Simulation summary

rock-salt CrN
functional: WC
remark: not the ground state
density of states within about 0.4 eV of the Fermi energy: 0.977 states/eV per atom
spin polarization P close to the Fermi level: 52.81 %
highest spin moment of any atom: 1.811 Bohr magnetons
expt.: ordered moment = 2.4 μB (for Cr, in the orthorhombic phase below the Néel point, by neutron diffraction)

scandium tin selenide Sc₆SnSe₅ in C2/m, neutral Sn antisite on the Se site (site 1 of 3), 36-atom cell
functional: r2SCAN
density of states within about 0.4 eV of the Fermi energy: 0.472 states/eV per atom

Cu3AsS4 in P-43m, O substituting for S, 1 in 16
functional: LDA
density of states within about 0.4 eV of the Fermi energy: 0.367 states/eV per atom

La₈SiBi₅ in I4̄, neutral Si interstitial, 28-atom cell
functional: r2SCAN
density of states within about 0.4 eV of the Fermi energy: 0.754 states/eV per atom

B1 AgF
functional: PBEsol
density of states within about 0.4 eV of the Fermi energy: 0.663 states/eV per atom

Fe2Al3Si in Fd-3m, Ni substituting for Si, 1 in 4
functional: AM05
density of states within about 0.4 eV of the Fermi energy: 0.685 states/eV per atom

HfTi₃Ge₂Si₆ in C2, Al on the Ge site (10-fold site), 1 in 6
functional: SOGGA11
density of states within about 0.4 eV of the Fermi energy: 0.383 states/eV per atom

intermetallic Ni₂Cu₃Al₃ in P6̄2m, Zn on the Al site, 1 in 9
functional: r2SCAN+SOC
density of states within about 0.4 eV of the Fermi energy: 0.318 states/eV per atom